Computed values

Within GGA-PBE, Hf2ZrBC2 (space group P3m1, no. 156) (+2% uniaxial strain along [0001]) is found to have a calculated band gap of 0.00 eV.
NaAgB2C2 (space group P-3m1, no. 164) (on the lattice of CuAgB2C2) was studied in LDA, where its calculated band gap equals 0.00 eV.
GaAlO3 (space group R32) was studied in GGA-PBE, where its calculated band gap equals 4.06 eV. Measurements on GaAlO3 (alloy, R-3c) find a band gap of 6.45 eV (film, XPS energy-loss onset).
Ge2N2O (space group Cmc21, no. 36) was studied in HSE06@PBE, where its calculated band gap equals 4.29 eV.
Sn3HfO8 (space group C2/m, no. 12) was studied in GGA-PBEsol, where its calculated band gap equals 1.62 eV.
Within HSEsol, Sc2Ge2Se5 (space group P-3m1, no. 164) is found to have a calculated band gap of 1.15 eV.
Within HSE, TiHfS2Se2 (space group P3m1, no. 156) (remark: doubtful: the step to a band edge, which was taken from another method's bands, may not hold here) is found to have a calculated band gap of 0.52 eV.
InSn (space group Cmme, no. 67) (-1.5% biaxial strain in the (100) plane) was studied in r²SCAN, where its calculated band gap equals 0.00 eV. In experiments on unstrained InSn (phase not stated), the band gap is 0 eV (a metal, no gap).